DFT results

formula, symmetry, system, theory, mean atomic volume [A^3/atom], measured
orthorhombic BaPbNiO3, No. 44, at a pressure of 2.5 GPa, DFT (PBEsol), 15.1, -
monoclinic NbCo4Ni3Si4, No. 6, -, DFT (PBEsol), 11.2, -
rhombohedral YNb, No. 166, -, DFT (PBE), 23.4, -
cubic BaTiO3, No. 221, -, DFT (PBE), 13.1, volume 13.61 Å³/atom (diffraction)